- K2Ag2SeTe in P4mm, #99, +2.4% [001] uniaxial strain: GGA-PBEsol volume 28 Å³ per atom
- Sr2ZrSnO6 in P4/mmm, at 2.5 GPa: GGA-PBEsol volume 14 Å³ per atom
- CsK in Pm-3m, #221, -1% (001) biaxial strain: PET-OMat-S (machine-learned potential) volume 94 Å³ per atom
- Hf5CN4 in R-3m, #166: GGA-PBEsol volume 12 Å³ per atom
- SiO2 in C2, at 5 GPa: GGA-PBE volume 16 Å³ per atom [lab value: SiO2 (P3121) at ambient pressure: volume 12.58 Å³/atom (diffraction)]
- rock-salt LiCl in Fm-3m: DFT-LDA volume 15 Å³ per atom [lab value: volume 17.00 Å³/atom (diffraction)]
- Si5Ge4Sn in R3m, #160, +0.8% (0001) biaxial strain: GFN1-xTB (tight binding) volume 24 Å³ per atom
- Pd5PbGa in R3m, #160: SevenNet-l3i5 (machine-learned potential) volume 17 Å³ per atom